AgMnInTe3(010) slab [No. 8]; r2SCAN meta-GGA; surface energy per unit area 0.31 J/m²
Fe4CoAl2 [No. 166]; r2SCAN meta-GGA; ΔEf -0.20 eV per atom
FePS [No. 14], wavelength: 850, thickness: 800, diameter: 10, bias: 2.8, gap: HSE06, bands: semilocal; AMSET (on r2SCAN's bands); electron mobility in the photodiode 52.5 cm²/(V s); hole drift mobility in the photodiode 55.8 cm²/(V s)
Ag2InGaSe4 [No. 82]; derived from AMSET without the carriers' screening of phonons (r2SCAN's bands fitted to HSE06's, with spin-orbit coupling), and from the phonons' Boltzmann equation (r2SCAN); peak n-type ZT at 600 K with the lattice thermal conductivity scaled from 300 K 0.635
low-temperature V3O5; r2SCAN+U; average volume per atom 10.3 Å3/atom; vs measured: volume 10.24 Å³/atom (diffraction)
Mg6Ge2Si [No. 71]; HSE06 hybrid DFT; κL along the highest-κL direction (BTE, HSE06, 300 K) 6.76 W/m-K
TaRhSn [No. 216]; phonons at Γ and the response to a field (r2SCAN); ε_static as supplied to AMSET 26.7; polar phonon effective energy ħω_eff 31 meV
KSi2N3 [No. 36]; r2SCAN meta-GGA; crystal density 3.40 g/cm^3; E_hull (compound itself excluded from the hull) 21 meV/atom; atomization energy per atom 5.21 eV per atom
GeAsSe [No. 52]; r2SCAN meta-GGA; r2SCAN-calculated ε_inf 8.71
Pr2Ga2Ge [No. 63]; r2SCAN meta-GGA; average volume per atom 24.0 Å3/atom
HoMgSn [I4/mmm], (110) surface; r2SCAN meta-GGA; surface energy per unit area 1.02 J/m²
Al5As3Se3 [No. 25]; HSE06, on the structure from r2SCAN+rVV10; high-frequency dielectric constant (HSE06) 6.60